DFT results

tetragonal ordered In0.25Ga0.75N (P-4m2) by r2SCAN => calculated smallest valence-to-conduction band gap at the same k-point 1.263 eV [experimental value: In0.25Ga0.75N (alloy, P63mc): band gap 2.55 eV (film, 105 nm, 295 K, optical transmission)]
GeSe, sheet by PBE => lowest optical phonon frequency at Γ (imaginary shown as negative) 69.74 cm-1
Zr6AgGa2 (P-62m) by PBEsol => lowest optical phonon frequency at Γ (imaginary shown as negative) 94.59 cm-1
GdNi2Ge2 (I4/mmm) by PBE => total magnetic moment per atom 1.44 μB per atom
monoclinic MgCoGe2N4 (Cm) by MACE-MPA-0 (machine-learned potential) (remark: without LO-TO splitting) => top zone-centre optical mode 785 cm-1
trigonal VNbN (P3m1) by PBEsol => cell volume per atom 11.9 Å^3/atom
SnPI (Cm), +3.38% shear strain between [010] and [001] by HSE06@PBE (remark: doubtful: the k-points may have missed a band edge, or a crossing of bands) => calculated energy band gap 0.97 eV
ThCoSn4 (Cmcm) by r2SCAN => cell volume per atom 23.4 Å^3/atom
orthorhombic GaSbSe3 (Immm) by PBE => density of electronic states g(E) within roughly 0.2 eV on either side of the Fermi level 0.309 states/eV per atom
tetragonal WSi2 (I4/mmm), biaxially strained by -1.5% in the (001) plane by PET-OMat-S (machine-learned potential) => E_strain 9.633 meV per atom, mean biaxial stress (tension positive) -7.567 GPa
RuGe (F-43m) by PBE (remark: doubtful: it includes the strain energy of another functional's geometry) => relative energy E_rel (reference: P213 structure) 779.7 meV per atom
orthorhombic BaCd2Sb2 (Cmc21) by PBE+D3 (remark: doubtful) => density of electronic states g(E) within roughly 0.2 eV on either side of the Fermi level 0.088 states/eV per atom